lead sesquioxide (Pb2O3) (P21/c, No. 14), at 4 GPa / SevenNet-0 (machine-learned potential) / V/N: 15 Å^3/atom [experiment: Pb2O3 (P21/c) at ambient pressure: volume = 15.28 Å³/atom (diffraction)]
K2PI5 (I4mm, No. 107) / r2SCAN / electron effective mass: 0.51 m₀
ZrRuTe (F-43m, No. 216) / WC / K0: 154 GPa
3C-silicon carbide (F-43m, No. 216), +1.5% biaxial strain in the (111) plane / GFN1-xTB (tight binding) / V/N: 12 Å^3/atom [experiment: unstrained SiC (F-43m): volume = 10.35 Å³/atom (diffraction)]
Ba2Cu2STeSe (Cm, No. 8) / PBEsol / softest optical mode frequency at q = 0 (negative if unstable): 52.60 cm⁻¹
Cd4BeS4Se (R3m, No. 160) / PET-OMat-S (machine-learned potential) / V/N: 24 Å^3/atom
Cu2AlBS4 (I-4, No. 82), +1.6% biaxial strain in the (001) plane / SevenNet-0 (machine-learned potential) / V/N: 17 Å^3/atom
Y2Ga (I4/mcm) / r2SCAN / V/N: 27 Å^3/atom
Na2HgSe2 (I4/mmm), +1.6% biaxial strain in the (001) plane / PET-OMat-S (machine-learned potential) / strain energy Es: 2.022 meV atom⁻¹ / average in-plane stress (σxx + σyy)/2 (tensile > 0): 0.643 GPa
V4CrMo3 (Fmmm, No. 69) / PBEsol (remark: without LO-TO splitting) / maximum zone-center phonon frequency (no LO-TO splitting): 315 cm⁻¹
Ba2Zn4AlGaSn2 (Amm2) / r2SCAN / V/N: 24 Å^3/atom
Au2InAlS2Se2 (C2, No. 5) / PBEsol / electron effective mass: 0.26 m₀
ordered Cs0.75Rb0.25I (Cmmm, No. 65) / PET-OMat-S (machine-learned potential) / softest optical mode frequency at q = 0 (negative if unstable): 20.04 cm⁻¹
Nb2Ag (P4/nmm) / PBEsol / bulk resistivity × MFP, c direction: 11.72 10⁻¹⁶ Ω m²
AgHgInSe3 (Cm) / r2SCAN / mass density: 6.385 g/cm³ / average nearest-neighbor distance ⟨dNN⟩: 2.608 Å / unit-cell edge length a: 14.32 Å / length of lattice vector b: 4.294 Å / length of lattice vector c: 6.182 Å / conventional unit cell angle β: 115.4 °
SrYAl4 (I-4m2, No. 119) / PBEsol / DOS near EF (about ±0.2 eV): 0.648 states/eV per atom